B2 RhGa (Pm-3m) / r2SCAN meta-GGA / volume: 13.5 Å³ per atom [measured: volume = 13.55 Å³/atom (diffraction)]